{"formula": "ZnGa₂SnO₆", "sg": "R3", "xc": "PET-MAD-S 1.6 (machine-learned potential)", "atomic volume [Å3/atom]": 10.5}
{"formula": "MgZn₅S₄Se₂", "sg": "P3m1", "case": "at 4 GPa", "xc": "HSE06 hybrid DFT", "atomic volume [Å3/atom]": 20.3}
{"formula": "Sm₂NiSnO₆", "sg": "P4/mmm", "xc": "DFT (PBEsol)", "atomic volume [Å3/atom]": 12.0}
{"formula": "ZrTe", "sg": "P63mc", "xc": "r2SCAN meta-GGA", "atomic volume [Å3/atom]": 28.8, "experiment": "ZrTe (P-6m2): volume 23.68 Å³/atom (diffraction)"}
{"formula": "NaLaTi₂O₆", "sg": "P4/mmm", "case": "-0.8% uniaxial strain along [110]", "xc": "DFT (PBEsol)", "atomic volume [Å3/atom]": 11.5}
{"formula": "Hf₄SnS₇Se₃", "sg": "P3m1", "xc": "rev-vdW-DF2", "atomic volume [Å3/atom]": 23.1}
{"formula": "TiVPtS₆", "sg": "Cm", "case": "-1% biaxial strain in the (010) plane", "xc": "BEEF-vdW", "atomic volume [Å3/atom]": 20.4}
{"formula": "Ba₂CN₂H₂", "sg": "P-3m1", "xc": "DFT (PBEsol)", "atomic volume [Å3/atom]": 20.1}
{"formula": "Y₂PdZnO₆", "sg": "R-3", "xc": "MACE-MPA-0 (machine-learned potential)", "atomic volume [Å3/atom]": 12.3}
{"formula": "BAlN₂", "sg": "Pca2₁", "case": "-3% biaxial strain in the (001) plane", "xc": "PET-OMAD-S (machine-learned potential)", "atomic volume [Å3/atom]": 7.5}
{"formula": "La₂IrIn₈", "sg": "P4/mmm", "case": "-2% uniaxial strain along [110]", "xc": "PET-MAD-S 1.6 (machine-learned potential)", "atomic volume [Å3/atom]": 24.7, "experiment": "unstrained La2IrIn8 (P4/mmm): volume 24.79 Å³/atom (293 K, diffraction)"}
{"formula": "MnP-type MoAs", "sg": "Pnma", "case": "-2% biaxial strain in the (001) plane", "xc": "r2SCAN meta-GGA", "atomic volume [Å3/atom]": 15.9}
{"formula": "Au₄Ga₃Sb₃", "sg": "P3m1", "xc": "AM05", "atomic volume [Å3/atom]": 21.9}
{"formula": "AuNdO2", "sg": "R-3m", "xc": "DFT (PBEsol)", "atomic volume [Å3/atom]": 14.6}
{"formula": "Rh8Ag", "sg": "I4/mmm", "xc": "DFT (PBEsol)", "atomic volume [Å3/atom]": 14.1}
{"formula": "Nb₄AlSn", "sg": "I422", "xc": "MS1", "atomic volume [Å3/atom]": 18.4}
{"formula": "K2BaIrO5", "sg": "Immm", "case": "at 4 GPa", "xc": "r2SCAN-L", "atomic volume [Å3/atom]": 15.2}
{"formula": "W3Co2Al3", "sg": "P-62m", "xc": "r2SCAN+SOC", "atomic volume [Å3/atom]": 14.3}
{"formula": "Co₅NiCu", "sg": "I4mm", "xc": "DFT (PBEsol)", "atomic volume [Å3/atom]": 10.5}
{"formula": "Li₂MgSiS₄", "sg": "I-4", "case": "-1% biaxial strain in the (001) plane", "xc": "PET-MAD-S 1.6 (machine-learned potential)", "atomic volume [Å3/atom]": 20.1}
{"formula": "NiCu", "sg": "Pm-3m", "xc": "EAM (force field)", "atomic volume [Å3/atom]": 12.1}
{"formula": "Cs₂SnCl₄I₂", "sg": "I4/mmm", "xc": "r2SCAN meta-GGA", "atomic volume [Å3/atom]": 36.7}
{"formula": "Ti₃TeSe", "sg": "Cmcm", "xc": "r2SCAN+D3(BJ)", "atomic volume [Å3/atom]": 20.3}
{"formula": "Mo₂Al₃", "sg": "I4/mmm", "case": "at 6 GPa", "xc": "HSE06 hybrid DFT", "atomic volume [Å3/atom]": 14.7}
{"formula": "W₄S₃Se₅", "sg": "Pm", "case": "-1.6% biaxial strain in the (001) plane", "xc": "GFN1-xTB (tight binding)", "remark": "doubtful: it relaxed to a cell whose proportions differ from the given one's by over 8%", "atomic volume [Å3/atom]": 17.6}
{"formula": "Ca₄ZnO₅", "sg": "I4", "xc": "MACE-MPA-0 (machine-learned potential)", "atomic volume [Å3/atom]": 13.4}
{"formula": "Ta2V3W", "sg": "R-3m", "xc": "r2SCAN meta-GGA", "atomic volume [Å3/atom]": 15.5}
{"formula": "MnPd₅Bi", "sg": "P4/mmm", "case": "spins parallel", "xc": "r2SCAN meta-GGA", "atomic volume [Å3/atom]": 17.3}
{"formula": "Zr2AuNiCu2In2", "sg": "P-4m2", "xc": "r2SCAN meta-GGA", "atomic volume [Å3/atom]": 16.9}
{"formula": "Sr₂Pt₄AgP₃", "sg": "P-4m2", "xc": "r2SCAN meta-GGA", "atomic volume [Å3/atom]": 18.8}
{"formula": "Mg₂Si", "sg": "Fm-3m", "case": "+0.8% uniaxial strain along [111]", "xc": "DFT (PBEsol)", "atomic volume [Å3/atom]": 21.2, "experiment": "unstrained Mg2Si (Fm-3m): volume 21.22 Å³/atom (diffraction)"}
{"formula": "ScAg2GaS4", "sg": "C2", "case": "I-4 order", "xc": "DFT (PBEsol)", "atomic volume [Å3/atom]": 22.1}